Computed values

Task: estimate the r2SCAN meta-GGA result for the (100) surface of Sr$_{2}$Pd$_{6}$Ge (strontium palladium germanide) (space group C2/m, monoclinic).
Answer: E$_{vac}$ − E$_{F}$ 3.44 eV

Q: What does r2SCAN meta-GGA give for Mg$_{3}$Rh intermetallic (space group P6$_{3}$cm, hexagonal)?
A: The calculated electronic band gap is 0.00 eV.

Task: estimate the r2SCAN meta-GGA result for HfRhGa intermetallic (space group P$\bar{6}$2m, hexagonal).
Answer: calculated density 11.77 g/cm^3, formation energy ΔE$_{cp}$ relative to the most competing phases -19 meV/atom, cohesive energy 5.75 eV/atom and DOS at the Fermi level 0.70 per eV per atom

Q: What does DFT (PBEsol) give for TaNb3C4 (space group Cmmm)?
A: The volume per atom is 11.0 A^3/atom.

Experimentally, TlCl (Pm-3m) has a band gap of 3.2 eV (single crystal, luminescence excitation spectra).
Q: What does HSE06 hybrid DFT give for B1 TlCl?
A: The calculated electronic band gap is 3.03 eV.

Task: estimate the r2SCAN meta-GGA result for HfNbCu intermetallic (space group P4/nmm, tetragonal).
Answer: magnetic moment per atom 0.00 μB/atom

Task: estimate the r²SCAN+rVV10 result for TaW intermetallic (space group Cmmm, orthorhombic).
Answer: magnetic moment per atom 0.00 μB/atom

Task: estimate the HSE06 hybrid DFT result for Sc$_{2}$MoO$_{6}$ (scandium molybdenum oxide) (space group P321, trigonal).
Answer: calculated direct band gap 3.78 eV and calculated E$_{gap}$ with SO coupling 3.65 eV